Simulation summary

With MACE-MPA-0+D3(BJ) (machine-learned potential), we obtain for CaZnO2 [P-4m2, no. 115] (-1.5% isotropic strain within the (001) plane) a volume per atom of 13.3 Å^3/atom. With PBE+U, we obtain for Ba2CoO3 [C2/c, no. 15] a volume per atom of 17.7 Å^3/atom. Calculations on CrGe2S3 [Immm, no. 71] (under uniaxial strain of +1.2% in the [001] direction) with DFT-PBEsol yield a volume per atom of 17.8 Å^3/atom. Calculations on trititanium aluminide (Ti3Al) [P6_3/mmc, no. 194] with SevenNet-l3i5 (machine-learned potential) yield a volume per atom of 16.7 Å^3/atom. As measured, it has a volume of 16.72 Å³/atom (300 K, diffraction).